Simulation summary

Q: What does PET-OMAD-S (machine-learned potential) give for a (11-20) slab of rhombohedral Ti2Se3 [R-3c, No. 167] (12.5 Å film)?
A: The surface energy is 0.79 J m-2.

Task: estimate the PBEsol result for triclinic Y4Al3GaO12 [P-1, No. 2].
Answer: harmonic mean of the directional hole effective masses 1.103 mₑ and energy of mixing ΔE_mix (reference states: YGaO3 and YAlO3, both in space group Pnma) 4.578 meV per atom

Q: What does r2SCAN give for a (10-10) thin film of TaPd3 (about 14 Å thick ({10-10} on the underlying hexagonal axes), with Au for the outermost Pd)?
A: The electronic DOS in a window of about ±0.2 eV centered on the Fermi energy is 0.597 states/eV per atom.

Q: What does PET-OMAD-S+D3(BJ) (machine-learned potential) give for monoclinic La8P8Se7S [Pm, No. 6]?
A: The ΔEf is -1.47 eV per atom.

Task: estimate the r2SCAN result for monoclinic Ge3Te4 [C2/m, No. 12].
Answer: ΔEf 0.02 eV per atom

Task: estimate the BLYP result for a Ca(Y) center in rhombohedral La2YAlO6 [R-3, No. 148] (1 in 4) (remark: doubtful: it includes the strain energy of another functional's geometry).
Answer: energy of substitution 3.42 eV

Task: estimate the r2SCAN result for rhombohedral Sc2MoAl3 [R-3m, No. 166].
Answer: electronic DOS in a window of about ±0.4 eV centered on the Fermi energy 0.667 states/eV per atom

Q: What does r²SCAN+rVV10 give for a neutral V(F) center (site 2 of 2) in monoclinic SnI2O6F2 [P2_1, No. 4] (44-atom cell)?
A: The calculated widest DOS gap near the Fermi level EF is 1.776 eV and the calculated HOMO-LUMO energy gap ΔEHL is 0.604 eV.
When undoped SnI2O6F2 (P21) is measured, the band gap is 4.08 eV.

Q: What does PBEsol+DMFT give for a (10-10) slab of trigonal Fe7GaAl4 [P-3m1, No. 164] (7.0 Å film) (remark: doubtful: the cells may differ in a second way, such as a distortion that only some of them made, so their differences needn't come from the stated change)?
A: The largest local d moment surviving at long times in the paramagnet is 2.100 μ_B and the largest instantaneous d-electron local moment is 2.499 μ_B.

Q: What does r2SCAN give for a (110) slab of monoclinic Ti4Ta4W3 [C2/m, No. 12] (8.9 Å film)?
A: The electronic DOS in a window of about ±0.2 eV centered on the Fermi energy is 1.169 states/eV per atom.

Task: estimate the r2SCAN result for a neutral Ni(Se) center in cubic Ni3Bi2Se2 [I2_13, No. 199] (28-atom cell, from the pure elements).
Answer: E_form 2.63 eV

Q: What does PBEsol give for tetragonal RbAlO2 [I-42d, No. 122]?
A: The incompressibility is 73 GPa.

Q: What does WC give for Cs2TeCl4Br2 [I4/mmm] (remark: doubtful: it includes the strain energy of another functional's geometry)?
A: The ΔEf is -1.31 eV per atom.

Q: What does HISS give for the (010) surface of Cd3ZnS3Se [Cm] (6.1 Å film)?
A: The ionisation energy is 6.93 eV.

Q: What does PBEsol+DMFT give for a (001) thin film of ScTiSi (about 7 Å thick (on the ordered crystal's own axes), with Y for the outermost Sc)?
A: The largest local d moment surviving at long times in the paramagnet is 0.324 μ_B, the largest instantaneous d-electron local moment is 1.653 μ_B and the m*/m_band is 1.327.

Q: What does BLYP give for a (100) slab of tetragonal CoPtPdNi [I-4m2, No. 119] (3.8 Å film)?
A: The electronic DOS in a window of about ±0.2 eV centered on the Fermi energy is 1.549 states/eV per atom, the spin polarisation in the vicinity of the Fermi level is -72.86 % and the highest spin magnetic moment among all atomic sites is 1.975 μ_B.

Task: estimate the r2SCAN result for a neutral V(Nb) center (14-fold site) in orthorhombic Ti4Nb3Pd [Pmmm, No. 47] (32-atom cell, from the pure elements).
Answer: E_form 2.21 eV

Task: estimate the MS1 result for a (010) slab of monoclinic Ba2ThAg2Se5 [C2/m, No. 12] (8.7 Å film) (remark: doubtful: it includes the strain energy of another functional's geometry).
Answer: surface energy 0.53 J m-2

Q: What does r²SCAN-L give for orthorhombic LiPtPd2 [Cmmm, No. 65]?
A: The average volume per atom is 14.5 Å³ per atom.

Q: What does HSE06 give for Te substituting for Cu in CuCNS [P63mc] (1 in 8) (remark: doubtful: it includes the strain energy of another functional's geometry)?
A: The energy of substitution is 3.01 eV.

Task: estimate the r2SCAN result for a Zn(Hg) center in stannite Cu2HgSiTe4 (1 in 5).
Answer: energy of substitution -0.61 eV

Q: What does PBEsol give for a S(O) center (3-fold site) in rhombohedral MgNi4O8 [R-3m, No. 166] (1 in 16) (remark: not the ground state)?
A: The net μ_spin per cell is 3.911 μ_B and the highest spin magnetic moment among all atomic sites is 1.523 μ_B.

Task: estimate the r²SCAN+SOC result for a Nb(Al) center in A15 V3Al (25% Nb).
Answer: electronic DOS in a window of about ±0.4 eV centered on the Fermi energy 1.200 states/eV per atom

Q: What does r2SCAN give for a Li(Mg) center in tetragonal CaMg2Y3 [P4/mmm, No. 123] (1 in 8)?
A: The energy of substitution is 0.56 eV.